Calculated properties

DFT-r2SCAN gives InGaPSb [R3m] a B0 of 60 GPa.
DFT-r2SCAN predicts that Pb4SSe3 [P4/mmm] has a calculated direct band gap of 0.617 eV.
DFT-PBEsol gives TiTa2Al9 [Fmmm] (+1% biaxial strain in the (001) plane) a unit-cell edge length a of 5.460 Å, a lattice constant b of 8.617 Å, a lattice parameter c of 16.17 Å, a theoretical density of 5.697 g/cm^3, a mean nearest-neighbour distance of 2.689 Å and a shortest bond length from Ti to its first coordination sphere of 2.668 Å.
DFT-PBEsol predicts that calcite-type gallium borate ([1-100] axis strained uniaxially by -1.5%) (remark: doubtful) has a direction-averaged hole mass mh (harmonic mean) of 1.323 m0.
rev-vdW-DF2 predicts that WMo3S3Se5 [P3m1] (+0.8% biaxial strain in the (0001) plane) (remark: doubtful: the gap is so narrow that the bands may be inverted) has a direction-averaged hole mass mh (harmonic mean) of 0.877 m0.
PET-OMat-S (machine-learned potential) gives tin germanide (SnGe3) [P-3m1] a V/N of 27.0 Å3/atom.
DFT-PBEsol gives CaLuScTe2Se2 [P2/m] (remark: without LO-TO splitting) an ω_max(Γ) of 243 cm⁻¹.
r2SCAN+rVV10 gives scandium barium tantalum oxide (ScBa2TaO6) [P4/mmm] (P4/mmm ordering, 33% unlike pairs) a calculated band-gap energy of 1.46 eV. In experiments on ScBa2TaO6 (Fm-3m), the band gap is 4.66 eV (powder, diffuse reflectance).
DFT-HSE06 gives barium tin lead oxide (Ba2SnPbO6) [P4/mmm] (2.5 GPa) a calculated direct band gap of 1.361 eV.
DFT-r2SCAN predicts that copper bismuth oxide (CuBiO2) [P4mm] has an electronic DOS in a window of about ±0.2 eV centered on the Fermi energy of 0.175 states/eV per atom and an avg. Fermi velocity vF of 5.291 10⁵ m/s.
WC predicts that lead strontium titanium oxide (PbSrTi2O6) [P4/mmm] (10 GPa) has a direction-averaged hole mass mh (harmonic mean) of 0.470 m0.
DFT-r2SCAN gives GeSi2O6 [C222] (+3% equibiaxial strain in (001)) (remark: doubtful: the differences between the cells may be largely numerical noise or rounding) a me* of 0.52 m0.
DFT-r2SCAN predicts that Ga2AlN3 [P63mc] (remark: doubtful: it includes the strain energy of another functional's geometry) has a formation enthalpy of -0.97 eV atom⁻¹.
DFT (LDA) gives tantalum niobium nitride (TaNbN2) [P-6m2] ([11-20] axis strained uniaxially by +4.5%) a V/N of 10.8 Å3/atom.
DFT-PBEsol gives tin silicide (SnSi3) [R3m] ([11-20] axis strained uniaxially by +1.5%) an average lateral strain of -0.364 %.
PET-OMAD-S+D3(BJ) (machine-learned potential) predicts that indium gallium sulfide (In3GaS6) [R3] has a lowest Γ-point phonon frequency excluding acoustic modes (imaginary reported as negative) of 62.73 cm⁻¹.